Relaxed structures from a DFT study of interstitial As in Sb2Se3 (Pnma)

They can include metastable forms and reference structures, such as a clean host or a free molecule. Learned potentials proposed many of the starting structures, and made any amorphous part.

A periodic cell (AsSb24Se36, charge -1), relaxed in DD-RSH-CAM:
61
Lattice="0 0 -11.609 0 -11.9659 0 -12.0115 0 0" pbc="T T T"
Sb -4.197 -8.795 -10.988
Sb -4.226 -4.886 -10.978
Sb -4.254 -0.922 -11.038
Se -10.558 -9.024 -10.93
Se -10.53 -5.038 -10.924
Se -10.568 -1.068 -10.939
Se -6.629 -4.954 -10.005
Se -6.552 -8.884 -9.865
Se -6.571 -1.013 -9.86
Sb -11.726 -11.021 -9.611
Sb -11.716 -7.008 -9.569
Sb -11.751 -3.077 -9.59
Se -3.398 -10.918 -9.208
Se -3.438 -6.824 -9.125
Se -3.435 -3.039 -9.136
Se -9.57 -11.007 -8.053
Se -9.527 -7.049 -8.069
Se -9.571 -2.987 -8.078
Sb -5.616 -10.931 -7.799
Sb -5.652 -6.924 -7.664
Sb -5.653 -2.969 -7.739
Se -0.655 -9.004 -7.263
Se -0.622 -4.993 -7.34
Se -0.672 -1.002 -7.255
Sb -10.281 -9.01 -6.268
Se -4.525 -8.936 -6.285
Sb -10.243 -5.016 -6.255
Sb -10.296 -1.058 -6.257
Se -4.535 -0.965 -6.32
Se -4.551 -4.941 -6.194
Sb -1.705 -10.98 -5.353
Sb -1.711 -3.052 -5.379
Sb -1.698 -6.944 -5.34
Se -7.63 -11.01 -5.189
Se -7.742 -6.905 -5.222
Se -7.802 -3.167 -5.222
Se -11.334 -3.055 -4.355
Se -11.364 -10.986 -4.295
Se -11.329 -6.971 -4.333
Sb -6.377 -8.993 -3.957
Sb -6.482 -5.009 -3.952
Sb -6.389 -1.068 -3.958
Se -2.404 -8.893 -3.573
Se -2.401 -1.103 -3.605
Se -2.467 -4.993 -3.54
Se -4.767 -11.035 -2.922
Se -8.495 -0.963 -2.157
Se -8.508 -9.007 -2.143
Se -8.526 -5.001 -2.072
Sb -0.305 -8.925 -1.964
Sb -0.342 -4.962 -1.959
Sb -0.316 -0.999 -1.957
Se -5.31 -6.996 -1.338
Se -5.328 -2.91 -1.346
Se -1.534 -10.951 -0.677
As -5.48 -10.847 -0.72
Se -1.529 -6.949 -0.617
Se -1.545 -2.977 -0.629
Sb -8.087 -10.997 -0.387
Sb -7.693 -7.003 -0.357
Sb -7.701 -3.029 -0.354

A periodic cell (AsSb24Se36, charge -2, net moment 1 μB), relaxed in DD-RSH-CAM:
61
Lattice="0 0 -11.609 0 -11.9659 0 -12.0115 0 0" pbc="T T T"
Sb -4.263 -8.969 -11.252
Sb -4.21 -5.013 -11.201
Sb -4.186 -0.987 -11.229
Se -10.358 -8.736 -11.1
Se -10.453 -5.08 -10.973
Se -6.568 -1.016 -10.182
Se -6.616 -8.974 -10.124
Se -6.564 -5.001 -10.094
Sb -11.683 -6.976 -9.771
Sb -11.811 -2.517 -9.636
Sb -11.86 -11.421 -9.485
Se -3.486 -10.965 -9.408
Se -3.464 -6.981 -9.377
Se -3.467 -2.977 -9.394
Se -9.677 -11.082 -7.991
Se -9.591 -6.942 -7.964
Se -9.657 -2.818 -7.965
Sb -5.598 -10.92 -7.813
Sb -5.589 -6.94 -7.823
Sb -5.587 -2.971 -7.808
Se -0.735 -8.921 -7.126
Se -0.722 -4.886 -7.146
Se -0.747 -0.957 -6.901
Se -4.434 -8.948 -6.455
Se -4.416 -0.952 -6.487
Se -4.441 -4.944 -6.439
Sb -10.359 -8.906 -6.217
Sb -10.34 -4.935 -6.248
Sb -10.302 -0.977 -6.08
Se -7.455 -11.017 -5.169
Sb -1.792 -10.813 -5.241
Se -7.484 -7.042 -5.166
Sb -1.734 -6.867 -5.23
Se -7.456 -3.021 -5.165
Sb -1.793 -3.005 -5.189
Se -11.338 -6.932 -4.254
Se -11.461 -10.868 -4.122
Se -11.436 -2.967 -4.123
Sb -6.201 -1.039 -3.907
Sb -6.311 -9.005 -3.806
Sb -6.335 -5.051 -3.795
Se -2.65 -0.933 -3.504
Se -2.513 -8.817 -3.413
Se -2.458 -4.981 -3.36
Se -8.498 -4.996 -2.267
Se -8.313 -1.004 -2.293
Se -8.472 -8.998 -2.246
Sb -0.444 -0.887 -2.113
Sb -0.312 -8.875 -1.877
Sb -0.241 -4.891 -1.742
Se -5.157 -10.951 -1.575
Se -5.099 -3.02 -1.622
Se -5.377 -6.975 -1.501
Se -1.561 -10.855 -0.594
Sb -7.602 -10.996 -0.499
Se -1.534 -6.895 -0.495
Sb -7.487 -3.016 -0.537
Se -1.539 -2.875 -0.541
Sb -7.837 -6.996 -0.428
As -10.421 -11.542 -0.067
Se -10.212 -2.012 -0.004

A periodic cell (AsSb24Se36, charge -3), relaxed in DD-RSH-CAM:
61
Lattice="0 0 -11.609 0 -11.9659 0 -12.0115 0 0" pbc="T T T"
Sb -4.292 -8.987 -11.276
Sb -4.219 -0.954 -11.267
Sb -4.18 -4.983 -11.154
Se -10.402 -8.793 -11.089
Se -10.445 -5.144 -10.967
Se -6.58 -1.014 -10.169
Se -6.612 -8.942 -10.077
Se -6.562 -5.002 -10.084
Sb -11.693 -7.013 -9.752
Sb -11.829 -2.538 -9.659
Sb -11.817 -11.424 -9.598
Se -3.485 -10.957 -9.413
Se -3.416 -6.957 -9.357
Se -3.465 -2.965 -9.382
Se -9.667 -11.083 -8.028
Se -9.582 -6.967 -7.972
Se -9.644 -2.816 -7.983
Sb -5.561 -6.94 -7.854
Sb -5.593 -10.898 -7.817
Sb -5.594 -2.964 -7.811
Se -0.714 -4.896 -7.165
Se -0.733 -8.947 -7.128
Se -0.753 -0.938 -6.927
Se -4.415 -0.944 -6.49
Se -4.424 -8.943 -6.448
Se -4.45 -4.922 -6.423
Sb -10.351 -8.915 -6.254
Sb -10.355 -4.922 -6.231
Sb -10.304 -0.984 -6.125
Sb -1.721 -6.872 -5.256
Se -7.449 -11.011 -5.151
Sb -1.803 -10.85 -5.206
Se -7.484 -7.035 -5.16
Sb -1.781 -2.96 -5.18
Se -7.458 -3.004 -5.13
Se -11.327 -6.935 -4.28
Se -11.404 -2.97 -4.156
Se -11.47 -10.886 -4.078
Sb -6.166 -1.016 -3.888
Sb -6.328 -8.997 -3.756
Sb -6.333 -5.05 -3.801
Se -2.639 -0.942 -3.501
Se -2.517 -8.801 -3.429
Se -2.44 -4.971 -3.376
Se -8.493 -4.985 -2.251
Se -8.282 -0.994 -2.267
Se -8.51 -8.997 -2.237
Sb -0.38 -0.791 -2.02
Sb -0.334 -8.871 -1.849
Sb -0.26 -4.861 -1.731
Se -5.121 -10.932 -1.58
Se -5.075 -3.009 -1.616
Se -5.388 -6.978 -1.499
Se -1.669 -10.812 -0.616
Sb -7.672 -10.994 -0.451
Se -1.544 -6.876 -0.494
Sb -7.474 -3.01 -0.517
Se -1.578 -2.891 -0.507
Sb -7.845 -6.992 -0.427
As -10.404 -11.659 -0.179
Se -10.222 -2.148 -0.047

A periodic cell (AsSb24Se36, net moment 1 μB), relaxed in HSE06:
61
Lattice="0 0 -11.609 0 -11.9659 0 -12.0115 0 0" pbc="T T T"
As -1.558 -9.57 -11.463
Sb -4.337 -5.055 -11.161
Sb -4.413 -9.068 -11.102
Sb -4.499 -1.094 -11.081
Se -10.427 -8.898 -10.988
Se -10.444 -4.941 -11.024
Se -10.418 -0.957 -10.999
Se -6.844 -9.048 -10.051
Se -6.679 -5.069 -10.112
Se -6.862 -1.107 -10.03
Sb -11.585 -6.938 -9.651
Sb -11.591 -2.932 -9.695
Sb -11.523 -10.959 -9.497
Se -3.513 -7.082 -9.404
Se -3.514 -3.076 -9.368
Se -3.664 -11.051 -9.337
Se -9.483 -6.897 -8.076
Se -9.504 -2.941 -8.089
Se -9.388 -10.896 -8.016
Sb -5.63 -7.033 -7.791
Sb -5.637 -3.048 -7.777
Sb -5.762 -11.005 -7.728
Se -0.56 -8.912 -7.369
Se -0.561 -0.89 -7.386
Se -0.615 -4.901 -7.341
Se -4.518 -9.03 -6.439
Se -4.481 -5.044 -6.439
Se -4.53 -1.021 -6.445
Sb -10.24 -4.914 -6.325
Sb -10.245 -0.913 -6.264
Sb -10.248 -8.889 -6.234
Sb -1.693 -6.835 -5.494
Sb -1.717 -2.875 -5.488
Sb -1.689 -10.833 -5.422
Se -7.534 -7.101 -5.17
Se -7.534 -3.107 -5.175
Se -7.559 -11.077 -5.119
Se -11.348 -6.902 -4.46
Se -11.329 -10.886 -4.415
Se -11.373 -2.87 -4.442
Sb -6.416 -9.073 -3.765
Sb -6.421 -5.102 -3.786
Sb -6.422 -1.119 -3.786
Se -2.378 -4.868 -3.709
Se -2.454 -0.901 -3.669
Se -2.477 -8.894 -3.624
Se -8.559 -5.095 -2.258
Se -8.549 -9.067 -2.221
Se -8.56 -1.106 -2.233
Sb -0.215 -4.829 -2.131
Sb -0.331 -1.008 -2.104
Sb -0.394 -8.672 -2.039
Se -5.416 -7.073 -1.476
Se -5.44 -3.096 -1.491
Se -5.435 -11.072 -1.445
Se -1.497 -6.656 -0.795
Se -1.446 -2.986 -0.78
Sb -7.811 -3.146 -0.456
Sb -7.795 -11.112 -0.396
Sb -7.78 -7.144 -0.406
Se -1.803 -11.866 -0.223

A periodic cell (AsSb24Se36, net moment 1 μB), relaxed in DD-RSH-CAM:
61
Lattice="0 0 -11.609 0 -11.9659 0 -12.0115 0 0" pbc="T T T"
As -1.56 -9.57 -11.455
Sb -4.329 -5.059 -11.16
Sb -4.411 -9.071 -11.098
Sb -4.493 -1.094 -11.078
Se -10.429 -8.891 -10.999
Se -10.441 -4.94 -11.031
Se -10.417 -0.951 -11.008
Se -6.68 -5.071 -10.106
Se -6.851 -9.049 -10.037
Se -6.866 -1.115 -10.024
Sb -11.602 -2.928 -9.7
Sb -11.597 -6.934 -9.649
Sb -11.535 -10.951 -9.493
Se -3.504 -7.086 -9.398
Se -3.507 -3.08 -9.363
Se -3.657 -11.053 -9.328
Se -9.481 -6.898 -8.078
Se -9.506 -2.935 -8.09
Se -9.381 -10.891 -8.021
Sb -5.639 -7.036 -7.789
Sb -5.645 -3.05 -7.772
Sb -5.775 -11.006 -7.728
Se -0.562 -8.904 -7.372
Se -0.563 -0.891 -7.39
Se -0.616 -4.894 -7.346
Se -4.517 -9.034 -6.436
Se -4.481 -5.047 -6.431
Se -4.531 -1.022 -6.44
Sb -10.238 -4.911 -6.322
Sb -10.24 -0.906 -6.265
Sb -10.24 -8.888 -6.236
Sb -1.702 -6.829 -5.491
Sb -1.727 -2.876 -5.491
Sb -1.694 -10.834 -5.429
Se -7.533 -7.106 -5.176
Se -7.534 -3.114 -5.182
Se -7.558 -11.083 -5.126
Se -11.347 -6.902 -4.457
Se -11.332 -10.883 -4.41
Se -11.374 -2.866 -4.442
Sb -6.405 -9.077 -3.77
Sb -6.408 -5.106 -3.789
Sb -6.41 -1.123 -3.792
Se -2.383 -4.863 -3.701
Se -2.456 -0.899 -3.67
Se -2.478 -8.889 -3.628
Se -8.562 -5.101 -2.264
Se -8.551 -9.067 -2.228
Se -8.56 -1.107 -2.238
Sb -0.201 -4.829 -2.124
Sb -0.321 -1.004 -2.105
Sb -0.386 -8.673 -2.04
Se -5.43 -11.075 -1.45
Se -5.412 -7.08 -1.484
Se -5.435 -3.097 -1.497
Se -1.498 -6.656 -0.788
Se -1.445 -2.984 -0.772
Sb -7.814 -3.148 -0.455
Sb -7.799 -11.11 -0.395
Sb -7.785 -7.143 -0.405
Se -1.808 -11.867 -0.218

A periodic cell (AsSb24Se36, atomic moments summing to 0.6 μB), relaxed in r2SCAN+rVV10:
61
Lattice="0 0 -11.609 0 -11.9659 0 -12.0115 0 0" pbc="T T T"
As -1.572 -9.575 -11.449
Sb -4.309 -5.055 -11.153
Sb -4.399 -9.07 -11.088
Sb -4.484 -1.099 -11.068
Se -10.425 -8.879 -11.008
Se -10.441 -4.933 -11.041
Se -10.428 -0.946 -11.024
Se -6.681 -5.073 -10.101
Se -6.861 -9.05 -10.024
Se -6.876 -1.115 -10.011
Sb -11.619 -6.926 -9.653
Sb -11.632 -2.923 -9.708
Sb -11.557 -10.94 -9.498
Se -3.489 -7.083 -9.375
Se -3.65 -11.057 -9.3
Se -3.482 -3.081 -9.341
Se -9.471 -6.89 -8.097
Se -9.495 -2.934 -8.116
Se -9.378 -10.888 -8.039
Sb -5.66 -7.035 -7.777
Sb -5.663 -3.053 -7.761
Sb -5.799 -11.005 -7.71
Se -0.578 -8.905 -7.385
Se -0.634 -4.897 -7.352
Se -0.582 -0.887 -7.399
Se -4.509 -9.031 -6.427
Se -4.471 -5.046 -6.423
Se -4.523 -1.024 -6.43
Sb -10.233 -4.904 -6.325
Sb -10.234 -0.911 -6.276
Sb -10.233 -8.879 -6.246
Sb -1.715 -6.838 -5.474
Sb -1.742 -2.877 -5.479
Sb -1.71 -10.835 -5.418
Se -7.537 -7.111 -5.186
Se -7.537 -3.118 -5.192
Se -7.566 -11.088 -5.129
Se -11.324 -10.885 -4.406
Se -11.338 -6.898 -4.449
Se -11.365 -2.868 -4.437
Sb -6.378 -9.078 -3.779
Sb -6.377 -5.109 -3.802
Sb -6.381 -1.125 -3.804
Se -2.398 -4.867 -3.678
Se -2.503 -8.894 -3.595
Se -2.475 -0.9 -3.646
Se -8.561 -9.07 -2.254
Se -8.567 -5.1 -2.292
Se -8.571 -1.109 -2.266
Sb -0.178 -4.828 -2.111
Sb -0.298 -1.004 -2.103
Sb -0.371 -8.683 -2.027
Se -5.409 -11.072 -1.458
Se -5.389 -7.084 -1.496
Se -5.412 -3.098 -1.513
Se -1.502 -6.655 -0.781
Se -1.454 -2.988 -0.767
Sb -7.814 -3.144 -0.467
Sb -7.803 -11.111 -0.409
Sb -7.788 -7.142 -0.42
Se -1.816 -11.875 -0.218
